First-principles data

Boltzmann equation in r2SCAN gives Mg2Zr5O12 (P-1) a proportion of κ_L due to wave-like phonon tunnelling at 300 K (Boltzmann equation, r2SCAN) of 34.50 %, a κ_L anisotropy (max/min) at 300 K from the r²SCAN phonon BTE of 1.23, a lattice thermal conductivity along the least conductive direction at 300 K (BTE, r2SCAN) of 2.36 W m⁻¹ K⁻¹, a mean relative phonon linewidth at 300 K (BTE, r2SCAN) of 3.93 % and an isotropic average of the lattice thermal conductivity at 300 K at the r2SCAN level of 2.63 W m⁻¹ K⁻¹.

Boltzmann equation in r2SCAN predicts that AgZn2BO4 (I-42m) has a proportion of κ_L due to wave-like phonon tunnelling at 300 K (Boltzmann equation, r2SCAN) of 3.16 %, a κ_L anisotropy (max/min) at 300 K from the r²SCAN phonon BTE of 1.37, a lattice thermal conductivity along the least conductive direction at 300 K (BTE, r2SCAN) of 5.29 W m⁻¹ K⁻¹, a mean relative phonon linewidth at 300 K (BTE, r2SCAN) of 2.00 % and a BTE-calculated mean phonon thermal conductivity κ_ph at 300 K using the r²SCAN functional of 6.59 W m⁻¹ K⁻¹.

Boltzmann equation in r2SCAN+rVV10 predicts that chalcopyrite copper thiogallate (I-42d) has a proportion of κ_L due to wave-like phonon tunnelling at 300 K (Boltzmann equation, r2SCAN) of 1.33 %, a κ_L anisotropy (max/min) at 300 K from the r²SCAN phonon BTE of 1.12, a lattice thermal conductivity along the least conductive direction at 300 K (BTE, r2SCAN) of 12.04 W m⁻¹ K⁻¹, a mean relative phonon linewidth at 300 K (BTE, r2SCAN) of 2.24 % and a BTE-calculated mean phonon thermal conductivity κ_ph at 300 K using the r²SCAN functional of 12.54 W m⁻¹ K⁻¹. Experiment gives CuGaS2 (I-42d) a thermal conductivity of 9.3 W/(m K) (295 K).

Boltzmann equation in r2SCAN+rVV10 gives LaBiO3 (R3c) a proportion of κ_L due to wave-like phonon tunnelling at 300 K (Boltzmann equation, r2SCAN) of 14.90 %, a lattice thermal conductivity anisotropy κ_max/κ_min at 300 K (dispersion-corrected r2SCAN) of 1.08, a minimum over directions of the lattice thermal conductivity (LTC) at 300 K using r²SCAN with a dispersion correction of 2.60 W m⁻¹ K⁻¹, a mean fractional phonon linewidth ⟨Γ/ω⟩ at T = 300 K from vdW-corrected r²SCAN of 4.3 % and a BTE-calculated mean phonon thermal conductivity κ_ph at 300 K using the r²SCAN functional of 2.74 W m⁻¹ K⁻¹.

Boltzmann equation in r2SCAN+rVV10 gives CdInSbSe (R3m) a proportion of κ_L due to wave-like phonon tunnelling at 300 K (Boltzmann equation, r2SCAN) of 1.29 %, a κ_L anisotropy (max/min) at 300 K from the r²SCAN phonon BTE of 1.07, a lattice thermal conductivity along the least conductive direction at 300 K (BTE, r2SCAN) of 5.63 W m⁻¹ K⁻¹, a mean relative phonon linewidth at 300 K (BTE, r2SCAN) of 2.30 % and an average κ_lat (r2SCAN+vdW, 300 K) of 5.88 W m⁻¹ K⁻¹.

Boltzmann equation in r2SCAN predicts that Sc4In2O9 (P-3c1) has a proportion of κ_L due to wave-like phonon tunnelling at 300 K (Boltzmann equation, r2SCAN) of 6.09 %, a κ_L anisotropy (max/min) at 300 K from the r²SCAN phonon BTE of 1.05, a lowest directional κ_L at 300 K (r2SCAN) of 9.49 W m⁻¹ K⁻¹, a mean relative phonon linewidth at 300 K (BTE, r2SCAN) of 1.65 % and a BTE-calculated mean phonon thermal conductivity κ_ph at 300 K using the r²SCAN functional of 9.66 W m⁻¹ K⁻¹.

Boltzmann equation in r2SCAN+rVV10 predicts that Cd2ZnTe2S (Cmc21) has a proportion of κ_L due to wave-like phonon tunnelling at 300 K (Boltzmann equation, r2SCAN) of 2.39 %, a κ_L anisotropy (max/min) at 300 K from the r²SCAN phonon BTE of 1.19, a lattice thermal conductivity along the least conductive direction at 300 K (BTE, r2SCAN) of 3.19 W m⁻¹ K⁻¹, a mean relative phonon linewidth at 300 K (BTE, r2SCAN) of 1.51 % and a BTE-calculated mean phonon thermal conductivity κ_ph at 300 K using the r²SCAN functional of 3.57 W m⁻¹ K⁻¹.

Boltzmann equation in r2SCAN+rVV10 gives InGeS3 (R-3) a proportion of κ_L due to wave-like phonon tunnelling at 300 K (Boltzmann equation, r2SCAN) of 2.70 %, a lattice thermal conductivity anisotropy κ_max/κ_min at 300 K (dispersion-corrected r2SCAN) of 3.89, a lattice thermal conductivity along the least conductive direction at 300 K (BTE, r2SCAN) of 1.97 W m⁻¹ K⁻¹, a mean fractional phonon linewidth ⟨Γ/ω⟩ at T = 300 K from vdW-corrected r²SCAN of 1.9 % and a BTE-calculated mean phonon thermal conductivity κ_ph at 300 K using the r²SCAN functional of 5.75 W m⁻¹ K⁻¹.

Boltzmann equation in r2SCAN gives Ba3NbAs3O (Pnma) a proportion of κ_L due to wave-like phonon tunnelling at 300 K (Boltzmann equation, r2SCAN) of 6.77 %, a κ_L anisotropy (max/min) at 300 K from the r²SCAN phonon BTE of 1.90, a lowest directional κ_L at 300 K (r2SCAN) of 1.31 W m⁻¹ K⁻¹, a mean relative phonon linewidth at 300 K (BTE, r2SCAN) of 1.39 % and a BTE-calculated mean phonon thermal conductivity κ_ph at 300 K using the r²SCAN functional of 1.91 W m⁻¹ K⁻¹.

Boltzmann equation in r2SCAN gives BaBe2(BO3)2 (Fddd) a proportion of κ_L due to wave-like phonon tunnelling at 300 K (Boltzmann equation, r2SCAN) of 12.77 %, a mode-averaged phonon linewidth normalized by frequency at 300 K with the r2SCAN meta-GGA of 2.2 % and a BTE-calculated mean phonon thermal conductivity κ_ph at 300 K using the r²SCAN functional of 4.37 W m⁻¹ K⁻¹.

Boltzmann equation in r2SCAN+rVV10 predicts that CsKTe (P4/nmm) has a proportion of κ_L due to wave-like phonon tunnelling at 300 K (Boltzmann equation, r2SCAN) of 6.00 %, a κ_L anisotropy (max/min) at 300 K from the r²SCAN phonon BTE of 1.26, a lattice thermal conductivity along the least conductive direction at 300 K (BTE, r2SCAN) of 0.76 W m⁻¹ K⁻¹, a mean relative phonon linewidth at 300 K (BTE, r2SCAN) of 3.50 % and a BTE-calculated mean phonon thermal conductivity κ_ph at 300 K using the r²SCAN functional of 0.89 W m⁻¹ K⁻¹.

Boltzmann equation in r2SCAN predicts that X2-lutetium monosilicate has a proportion of κ_L due to wave-like phonon tunnelling at 300 K (Boltzmann equation, r2SCAN) of 10.96 %, a κ_L anisotropy (max/min) at 300 K from the r²SCAN phonon BTE of 1.16, a lattice thermal conductivity along the least conductive direction at 300 K (BTE, r2SCAN) of 3.20 W m⁻¹ K⁻¹, a mean relative phonon linewidth at 300 K (BTE, r2SCAN) of 1.83 % and an isotropic average of the lattice thermal conductivity at 300 K at the r2SCAN level of 3.53 W m⁻¹ K⁻¹. Measurements on Lu2SiO5 (C2/c) find a thermal conductivity of 5.3 W/(m K) (monoclinic C, single crystal).

Boltzmann equation in r2SCAN predicts that Cs3FeO3 (P21/c) has a proportion of κ_L due to wave-like phonon tunnelling at 300 K (Boltzmann equation, r2SCAN) of 43.21 % and a mode-averaged phonon linewidth normalized by frequency at 300 K with the r2SCAN meta-GGA of 6.4 %.

Boltzmann equation in r2SCAN+rVV10 predicts that Ba2ZnS3 (Pnma) has a proportion of κ_L due to wave-like phonon tunnelling at 300 K (Boltzmann equation, r2SCAN) of 7.10 %, a κ_L anisotropy (max/min) at 300 K from the r²SCAN phonon BTE of 1.35, a lattice thermal conductivity along the least conductive direction at 300 K (BTE, r2SCAN) of 1.90 W m⁻¹ K⁻¹, a mean relative phonon linewidth at 300 K (BTE, r2SCAN) of 2.03 % and a BTE-calculated mean phonon thermal conductivity κ_ph at 300 K using the r²SCAN functional of 2.21 W m⁻¹ K⁻¹.

Boltzmann equation in r2SCAN+rVV10 gives cubic AgIn5S8 a proportion of κ_L due to wave-like phonon tunnelling at 300 K (Boltzmann equation, r2SCAN) of 10.59 %, a κ_L anisotropy (max/min) at 300 K from the r²SCAN phonon BTE of 1.00, a lattice thermal conductivity along the least conductive direction at 300 K (BTE, r2SCAN) of 2.45 W m⁻¹ K⁻¹, a mean relative phonon linewidth at 300 K (BTE, r2SCAN) of 2.93 %, a BTE-calculated mean phonon thermal conductivity κ_ph at 300 K using the r²SCAN functional of 2.45 W m⁻¹ K⁻¹ and an average lattice thermal conductivity at 300 K for a grain size of 50 nm (r2SCAN+rVV10) of 1.2 W m⁻¹ K⁻¹. In experiments on AgIn5S8 (alloy, Fd-3m), the thermal conductivity is 2.6 W/(m K) (300 K, absolute steady-state method).

Boltzmann equation in r2SCAN predicts that X2-yttrium oxyorthosilicate has a proportion of κ_L due to wave-like phonon tunnelling at 300 K (Boltzmann equation, r2SCAN) of 12.68 %, a κ_L anisotropy (max/min) at 300 K from the r²SCAN phonon BTE of 1.09, a lowest directional κ_L at 300 K (r2SCAN) of 3.62 W m⁻¹ K⁻¹, a mean relative phonon linewidth at 300 K (BTE, r2SCAN) of 1.77 % and a BTE-calculated mean phonon thermal conductivity κ_ph at 300 K using the r²SCAN functional of 3.76 W m⁻¹ K⁻¹. When it is measured, the thermal conductivity is 3.5 W/(m K) (polycrystal, 295 K, approximate measured value quoted from Tian 2016).